Computed values

Formula & Symmetry & lab value & Method & Remark & Result \\
\hline
NiO & Fm$\bar{3}$m, no. 225 & thermal conductivity = 45 W/(m K) (298 K) & Boltzmann equation in the hybrid HSE06 & without scattering by spins & κ$_{L}$,max/κ$_{L}$,min at 300 K (HSE06, BTE) 1.00; lowest directional lattice thermal conductivity at 300 K from the Boltzmann transport equation with HSE06 39.92 W m-1 K-1; Tr(κ$_{ph}$)/3 at 300 K at the HSE06 level 39.92 W m-1 K-1 \\
Ba$_{2}$ZnO$_{3}$ & C2/c, no. 15 & volume = 17.36 Å³/atom (diffraction) & HSE & - & average volume per atom 17.4 Å^3/atom \\